| compound | symmetry | case | method | remark | result | measured |
|---|---|---|---|---|---|---|
| BaRh₃Zn₂ | #191 | - | DFT-HSE06 | - | lowest optical-branch frequency at the BZ center (negative for an imaginary mode) 38.26 cm-1 | - |
| ScPt₂Cd | #123 | - | MACE-MPA-0 (machine-learned potential) | without LO-TO splitting | highest optical phonon frequency at Γ 247 cm-1 | - |
| C₇H₆N₄O | #2 | - | rVV10 | doubtful: the cell isn't fully relaxed | atomic volume 10 A^3/atom | - |
| ZnMn₂TiO₆ | #146 | -1.5% biaxial strain in the (0001) plane | DFT-PBEsol | - | hole effective mass m_h* harmonically averaged over directions 0.916 m_0; largest single-site spin moment (m_max) 3.699 μB; strain-induced change in total energy 4.825 meV per atom; ⟨σ_∥⟩ (tension positive) -5.269 GPa | - |
| U₃O₈ | #162 | - | DFT-HSE06 | doubtful | density of states within about 0.4 eV of the Fermi energy 0.223 states/eV per atom; spin polarization near E_F 100 % | - |
| Pb₂CdSnSe₂S₂ | #6 | - | PET-MAD-S 1.6 (machine-learned potential) | - | atomic volume 26 A^3/atom | - |
| Ti₂Fe₂RhPdAl₂ | #115 | - | v2-sregTM | doubtful | magnetization M 0.1 Bohr magnetons per atom | - |
| PbGe₂Si₅ | #25 | -1.2% uniaxial strain along [001] | Hartree-Fock | - | computed E_gap 5.4 eV | - |
| Ga₅Al₃N₅As₃ | #6 | - | DFT-HSE06 | doubtful: it includes the strain energy of another functional's geometry | heat of formation 0.0 eV per atom | - |
| V₃Mn₄Ge | #166 | - | DFT-r2SCAN | doubtful | atomic volume 14 A^3/atom | - |
| BaZrSn₂O₇ | #5 | - | mBJ | - | hole effective mass m_h* harmonically averaged over directions 2.496 m_0 | - |
| RaIrNiSe6 | P-6m2 | - | PET-MAD-S 1.6 (machine-learned potential) | doubtful: it relaxed to a cell whose proportions differ from the given one's by over 8%; without LO-TO splitting | highest optical phonon frequency at Γ 236 cm-1 | - |
| Ta₂NbWSe₈ | #25 | +4.5% biaxial strain in the (010) plane | rev-vdW-DF2 | - | atomic volume 23 A^3/atom | - |
| La6Mn2InGaS14 | P3 | no spin | DFT (LDA) | doubtful: the gap is so narrow that the bands may be crossed or inverted | computed smallest direct gap 0.301 eV | - |
| Sb5Ga2P6As | R3m | - | DFT-PBEsol | - | heat of formation 0.1 eV per atom | - |
| LaOs₂Zn₂C | #123 | - | PET-OMAD-S (machine-learned potential) | - | heat of formation -0.2 eV per atom | - |
| Co2Se3 | R-3 | - | PET-OMat-S (machine-learned potential) | - | heat of formation -0.3 eV per atom | - |
| ordered Hf₀.₅Zr₀.₅V₂MoC₃ | #6 | on the lattice of HfZrTa4Mo2C6 | DFT-PBEsol | - | density of states within about 0.4 eV of the Fermi energy 0.721 states/eV per atom | - |
| TaPt6Pb | P4/mmm | - | DFT-PBEsol | - | heat of formation -0.4 eV per atom | - |
| AgGaS₂ | #156 | -1.5% uniaxial strain along [11-20] | DFT-PBEsol | - | atomic volume 18 A^3/atom | unstrained AgGaS2 (I-42d): volume = 21.30 Å³/atom (diffraction) |
| Ta₇In | #65 | at 3 GPa | DFT-PBEsol | - | density of states within about 0.2 eV of the Fermi energy 0.762 states/eV per atom | - |
| TiNiZn₄Cd₂ | #123 | - | MACE-MPA-0 (machine-learned potential) | doubtful: it relaxed to a cell whose proportions differ from the given one's by over 8% | incompressibility 91 GPa | - |
| CuAlTiSe₄ | #82 | - | SevenNet-l3i5+D3(BJ) (machine-learned potential) | - | incompressibility 44 GPa | - |
| Al₂InAs₃ | #36 | - | optB88-vdW | - | computed E_gap 1.1 eV | - |